At the WC level, Na2LiAu3C6 (space group R32, rhombohedral) (remark: doubtful: it includes the strain energy of another functional's geometry) shows an enthalpy of mixing ΔH_mix from the P-6m2 end members LiAuC2 and NaAuC2 of 3.276 meV atom⁻¹. According to HSE06, TiNbP2 (space group R3m, rhombohedral) has a volume of 15.5 A^3/atom. According to r2SCAN, Hf3TiRh4As4 (space group P-43m, cubic) has a volume of 18.0 A^3/atom. According to r2SCAN, Ti4Pt4Sn3Si (space group Pmm2) (remark: without LO-TO splitting) has a highest phonon wavenumber at q = 0 (without LO–TO splitting) of 321 1/cm. According to r2SCAN, Ba4CaS5 (space group I4/mmm, tetragonal) has a lowest zone-center optical phonon frequency (negative if imaginary) of 15.45 1/cm, a mean clamped-ion dielectric constant of 4.425, a long-wavelength index of refraction (isotropic average) of 2.104 and a double refraction (ne − no) of 0.003. According to PBEsol, Sn2TaNbO7 (space group Cm, monoclinic) (under uniaxial strain of +2% in the [001] direction) (remark: without LO-TO splitting) has a highest phonon wavenumber at q = 0 (without LO–TO splitting) of 815 1/cm. At the HSE06+D3(BJ) level, Au2SnTe3 (space group Cmc2_1, orthorhombic) (remark: doubtful: the cells may differ in a second way, such as a distortion that only some of them made, so their differences needn't come from the stated change) shows a volume of 30.9 A^3/atom. At the PET-OMAD-S (machine-learned potential) level, CaPdSiN (space group P4/nmm, tetragonal) shows a lowest zone-center optical phonon frequency (negative if imaginary) of 119.8 1/cm. According to r²SCAN+rVV10, rock-salt AlN ((110) in-plane biaxial strain of -1%) has a ΔE vs. the undeformed cell of 3.854 meV atom⁻¹ and a mean biaxial stress (tension positive) of -7.626 GPa. According to r²SCAN+rVV10, MoN2F4 (space group P-1, triclinic) (at a pressure of 2 GPa) has an a of 3.253 Å, a cell length b of 4.274 Å, a unit-cell parameter c of 7.122 Å, a ρ of 3.383 g cm⁻³, a mean distance to the closest neighbouring atom of 1.684 Å and a shortest N–neighbor distance in the first coordination shell of 1.093 Å. At the PET-OMAD-S (machine-learned potential) level, Pt3Cu5 (space group R-3m) shows a volume of 12.9 A^3/atom. According to PBEsol, Ta3In (space group P4/mmm, tetragonal) (under uniaxial strain of +2.4% in the [001] direction) has an in-plane ρ0 × λ (⊥ c) of 13.18 10⁻¹⁶ Ω m², a ρλ along the c-axis of 36.22 10⁻¹⁶ Ω m², a ΔE vs. the undeformed cell of 4.090 meV atom⁻¹ and a σ (uniaxial, tension positive) of 3.055 GPa. According to PBEsol, InAl4BiSb4 (space group Cm, monoclinic) has a polycrystalline shear wave velocity of 2.288 km s⁻¹ and a Debye temperature from elastic wave velocities of 242.3 K. According to PBEsol, Pd2Pt2Ge (space group Pm, monoclinic) has a density of states within about 0.4 eV of the Fermi energy of 0.583 states/eV per atom, a highest Γ-point phonon frequency of the simulation cell of 268.1 1/cm and an enthalpy of mixing ΔH_mix from the Cmmm end members Pd4Ge and Pt4Ge of -13.56 meV atom⁻¹. According to LAK, BSi2Bi (space group I-42d, tetragonal) has a density of states within about 0.2 eV of the Fermi energy of 0.089 states/eV per atom. At the HSE06 level, Cd3MgSTe3 (space group R3m, rhombohedral) shows a theoretical minimum vertical band gap of 1.347 eV. According to PBEsol, Ba2As (space group I4/mmm) (+1.5% biaxial strain in the (100) plane) has a unit-cell parameter c of 18.07 Å, a ρ of 5.303 g cm⁻³, a mean distance to the closest neighbouring atom of 3.357 Å, a shortest Ba–neighbor distance in the first coordination shell of 3.324 Å, a largest Ba–ligand distance in the first coordination shell of 3.609 Å and an out-of-plane strain normal to (100) of -0.693 %. In experiments on unstrained Ba2As (I4/mmm), a = 5.13, c = 17.36 Å (diffraction). At the GW (G0W0@r²SCAN) level, In3AlAs2Sb2 (space group Pmm2, orthorhombic) (under uniaxial strain of +2% in the [010] direction) shows a theoretical band gap of 0.41 eV. At the PET-MAD-S 1.6 (machine-learned potential) level, RbMg4P2Bi (space group R-3m, rhombohedral) shows a bulk modulus of 36 GPa. According to HSE06, Sc4SnN2S (space group P-6m2, hexagonal) has a density of states within about 0.2 eV of the Fermi energy of 0.277 states/eV per atom. At the PBEsol level, Sn2Pb3GeTe6 (space group P1) shows a bulk modulus of 39 GPa. According to r2SCAN, MgTa2S6 (space group Imm2) has a volume of 21.7 A^3/atom. At the MN15-L level, K3InBr4 (space group I4/mmm, tetragonal) shows an electron effective mass m* of 0.45 m₀. According to SevenNet-l3i5 (machine-learned potential), KAg2Cl3 (space group Immm, orthorhombic) has an isotropic shear modulus μ (Hill approximation) of 6.55 GPa, an E_VRH of 18.02 GPa, a νH of 0.375, a longitudinal wave speed cL in a polycrystal of 2.960 km s⁻¹, a polycrystalline shear wave velocity of 1.325 km s⁻¹ and a Debye temperature from elastic wave velocities of 148.7 K. At the rev-vdW-DF2 level, SrBiBS4 (space group C2/m, monoclinic) shows a harmonic mean of the directional hole effective masses of 0.639 m₀. According to HSE06, VWSi2C4 (space group P3m1) has an enthalpy of formation of 0.07 eV/atom. At the MACE-MPA-0 (machine-learned potential) level, HfNbF6 (space group Fm-3m, cubic) (remark: without LO-TO splitting) shows a highest phonon wavenumber at q = 0 (without LO–TO splitting) of 478 1/cm. At the r²SCAN+D3(BJ)-ATM level, Mg2Y2LuIn (space group P-3m1) shows a volume of 25.9 A^3/atom. According to optPBE-vdW, ZrTiW2N2 (space group Amm2, orthorhombic) has an enthalpy of formation of -0.72 eV/atom. According to r2SCAN, YVO4 (space group I4_1/amd, tetragonal) (at a pressure of 6 GPa) has a volume of 12.8 A^3/atom. In the lab, YVO4 (I41/amd) at ambient pressure shows a volume of 13.28 Å³/atom (diffraction). According to r²SCAN+D3(BJ), Bi4S4Br2ICl (space group Fmm2) has a volume of 31.5 A^3/atom. At the r²SCAN+rVV10 level, Nb2Mn (space group I4/mcm) shows a net magnetic moment μ of 0.49 μB per atom.